DFT results

Q: What does PET-MAD-S 1.6 (machine-learned potential) give for InGaZnO4 (R3m) (+2.4% biaxial strain in the (0001) plane)?
A: The mean atomic volume is 12 Å³ per atom.

As measured, VRu (Pm-3m) has a volume of 13.37 Å³/atom (diffraction).
Task: estimate the CHGNet 0.3.0 (machine-learned potential) result for CsCl-type VRu.
Answer: mean atomic volume 14 Å³ per atom

Task: estimate the MACE-MPA-0+D3(BJ) (machine-learned potential) result for InLuSi2O7 (C2).
Answer: mean atomic volume 12 Å³ per atom

Task: estimate the PBEsol result for Fe2RhPt3Ni2 (Cmmm).
Answer: ρ_calc 14.65 g/cc, mean nearest-neighbour distance 2.605 Å, unit-cell parameter a 7.217 Å, lattice constant b 7.625 Å, c lattice constant 3.779 Å and average Rh-site bond length (12 nearest neighbors) 2.632 Å

Q: What does LDA+SOC give for Al2GaP3 (P3m1) (lattice parameters set to GaAl2As3 values)?
A: The theoretical Eg is 1.3 eV.

Task: estimate the HSE06 result for a nanosheet of Al2TeSe.
Answer: theoretical direct band gap 2.702 eV

Experiment gives Ti3Hg (Pm-3m) a volume of 18.07 Å³/atom (diffraction).
Task: estimate the MACE-MPA-0 (machine-learned potential) result for Ti3Hg (Pm-3m).
Answer: mean atomic volume 17 Å³ per atom

Measurements on SiO2 (P42/mnm) find an optical gap of 8.75 eV (single crystal, 290 K, optical absorption threshold).
Q: What does PBE give for low quartz (SiO2)?
A: The theoretical direct band gap is 6.001 eV.

Task: estimate the PBEsol result for SnSi3Ge4 (Amm2) (+2.4% [010] uniaxial strain).
Answer: unit-cell parameter a 4.014 Å, lattice constant b 8.248 Å, c lattice constant 11.29 Å, ρ_calc 4.387 g/cc, mean nearest-neighbour distance 2.441 Å and shortest Ge–X distance (X in the first shell) 2.404 Å

Q: What does PBEsol give for Ni3Sb2PCl (C2) (-1% [001] uniaxial strain)?
A: The maximum first-shell Ni–neighbour separation r_max is 2.298 Å and the average Poisson strain is 0.356 %.

Task: estimate the PBEsol result for ZnMgNa2As2 (P-4m2) (under biaxial strain of -1% in the (001) plane).
Answer: elastic strain energy 1.588 meV atom⁻¹ and avg. in-plane stress (+ = tension) -0.971 GPa

Q: What does PET-MAD-S 1.6 (machine-learned potential) give for Ge2ZrSnO6 (R3m)?
A: The mean atomic volume is 14 Å³ per atom.

Measurements on GaP0.5As0.5 (alloy, F-43m) find a smallest direct gap of 2.04 eV (polycrystal, 1e+17 carriers per cm³, 300 K, electroreflectance).
Task: estimate the PBEsol result for CuAu-ordered Ga2AsP (P-4m2).
Answer: theoretical direct band gap 1.046 eV

Q: What does PBE give for Y4GaN5 (R3m) (remark: doubtful)?
A: The directionally averaged hole effective mass (harmonic mean) is 6.022 m_0.

As measured, CaF2 (Fm-3m) has a band gap of 12.0 eV.
Q: What does HSE03 give for CaF2 (Fm-3m)?
A: The theoretical Eg is 9.2 eV.

Task: estimate the PBE result for Zn5Hg3S8 (Pm) (+3% [010] uniaxial strain).
Answer: theoretical direct band gap 1.202 eV